Calculated properties

Bi2Si3O9 [P63/m], Re substituting for Si, 1 of 6 replaced by HSE06 hybrid DFT (remark: doubtful: two programs disagree under PBEsol) => largest spin moment on one atom 0.487 μB
CuMn5S8 [F-43m], neutral S vacancy (next to 1 Cu and 3 Mn), 28-atom cell by HISS => largest spin moment on one atom 4.045 μB
VSe2 [P-6m2] by HSE06+D3 => largest spin moment on one atom 1.211 μB
Nb4Mg6O15F [Cm] by r2SCAN meta-GGA => largest spin moment on one atom 0.709 μB
CrInS3, free-standing 2D crystal by MS0 => largest spin moment on one atom 2.953 μB
LiH2SeI [Pmma], Sb substituting for Se, 1 of 8 replaced by DD-r2SCANH (remark: doubtful: the result may have an error that comes from the set-up or the analysis) => largest spin moment on one atom 0.073 μB
orthorhombic MnBiO3(100) slab, 11.2-Å-thick slab by r2SCAN+rVV10 => largest spin moment on one atom 3.480 μB
NiCrF6 [R-3] by r2SCAN+rVV10 => largest spin moment on one atom 1.823 μB
BaSr2Fe2SnO9 [P-3m1] by rSCAN => largest spin moment on one atom 3.442 μB
Na4NpO5 [I4/m] by r2SCAN meta-GGA => largest spin moment on one atom 1.257 μB
TiInTl2Cl6 [R-3] by r2SCAN meta-GGA => largest spin moment on one atom 0.872 μB
ZnNi4O5(001) slab [Immm], 21.9-Å-thick slab by HSEsol (remark: not the ground state) => largest spin moment on one atom 1.752 μB
4Hb-TaS2, vanadium substituting for Ta (site 1 of 2), 1 of 12 replaced by r2SCAN meta-GGA => largest spin moment on one atom 1.778 μB
Ag2Cr2SbS6 [C2/m] by r2SCAN meta-GGA => largest spin moment on one atom 2.755 μB
VAu8 [I4/mmm], (110) surface, 12.3 Å film by r2SCAN meta-GGA (remark: not the ground state) => largest spin moment on one atom 2.568 μB
MnNiCu2 [I-4m2], (100) surface, 5.4 Å film by r2SCAN+rVV10 => largest spin moment on one atom 4.222 μB
Gd2GeO5 [P21/c] by OFR2 => largest spin moment on one atom 6.653 μB
Ga3Al5N7P [P3m1], Si substituting for Al (site 2 of 5), 1 in 15 by r2SCAN meta-GGA => largest spin moment on one atom 0.045 μB
TlNiO3 [Pnma], (001) surface, 5.2 Å film by HSE06 hybrid DFT => largest spin moment on one atom 0.952 μB
Sr3TiCr2O9 [P3m1] by HISS => largest spin moment on one atom 1.741 μB
InTi3(110) slab [Fm-3m], 6.9-Å-thick slab by HSE06 hybrid DFT (remark: doubtful: the cell's symmetry or starting geometry may have kept it from a lower structure) => largest spin moment on one atom 1.695 μB
CrBO4(100) slab [I-4], 4.6-Å-thick slab by MS1 => largest spin moment on one atom 1.057 μB
VMg2Br6 [C2/m], free-standing 2D crystal, thickness of 2 layers by r2SCAN meta-GGA => largest spin moment on one atom 2.664 μB
CrLaF6(001) slab [Fm-3m], 8.4-Å-thick slab by HSE06 hybrid DFT => largest spin moment on one atom 2.466 μB
Cs2SrMnBr6 [P-3m1], (10-10) surface, 20.0 Å film by SOGGA => largest spin moment on one atom 4.414 μB
Cu2FeSiSe4 [Fmm2] by HSE06 hybrid DFT (remark: not the ground state) => largest spin moment on one atom 3.518 μB
CrAgRb2Cl6 [Fm-3m] by r2SCAN meta-GGA => largest spin moment on one atom 2.850 μB
MnRbI3 [P-1] by r2SCAN meta-GGA => largest spin moment on one atom 4.483 μB
CoLa2Ba2Te2O12 [R-3] by r2SCAN meta-GGA => largest spin moment on one atom 2.635 μB [experimental value: ordered moment = 0.63 μB (for Co, 1.6 K, powder neutron diffraction)]
Mn2Rb3Br7 [I4/mmm] by DFT (PBEsol) (remark: not the ground state) => largest spin moment on one atom 4.470 μB
CuMnBiSe3 [P21/m], (010) surface, 7.9 Å film by r2SCAN+rVV10 (remark: not the ground state) => largest spin moment on one atom 4.444 μB
Ba2CuP2O8 [C2/m] by HSE06 hybrid DFT (remark: not the ground state) => largest spin moment on one atom 0.771 μB